First-principles data

* Cd4BeS5 (No. 82): strained cells' stresses (r²SCAN+rVV10) longitudinal modulus, as AMSET was given it 99 GPa
* La5AsS4 (No. 139): r²SCAN phonon-limited resistivity at 300 K 21.7 μΩ cm
* PdTiF6(0001) (No. 148): r²SCAN surface energy 0.50 J/m2
* Li2CdSnS4 (No. 82): HSE06 lattice thermal conductivity in its best direction at 300 K by the Boltzmann equation in HSE06 6.79 W/(m K), rise in the lattice thermal conductivity in HSE06 at 300 K with one isotope of each element 3.07 %
* NiWO4 (No. 13): Boltzmann equation in the hybrid HSE06 (remark: without scattering by spins) ratio of the best direction's lattice thermal conductivity to the worst's at 300 K by the Boltzmann equation in HSE06 1.85, lattice thermal conductivity in its worst direction at 300 K by the Boltzmann equation in HSE06 5.68 W/(m K), mean lattice thermal conductivity in HSE06 at 300 K 7.8 W/(m K)
* Cd3BeSe4 (No. 215): r²SCAN+rVV10 density 5.47 g/cm³, energy above competing phases 37 meV/atom, cohesive energy 3.07 eV/atom
* La2CdO (No. 63): r²SCAN volume 23.8 Å³/atom
* Hg3BeTe4 (No. 121): HSE06 computed band gap 0.87 eV
* Zr3SnO8 (P-43m): DD-RSH-CAM with spin-orbit coupling computed band gap 6.69 eV
* 1T-PtS2: r²SCAN+rVV10 volume 18.7 Å³/atom; vs expt.: volume 18.26 Å³/atom (diffraction)
* In7Te (No. 225): r²SCAN, with independent particles film's extinction coefficient k at 193 nm 1.85, film's refractive index n at 193 nm 0.23
* Pd4SnSb3 (No. 44): r²SCAN, with independent particles film's extinction coefficient k at 365 nm 2.35, film's refractive index n at 365 nm 1.85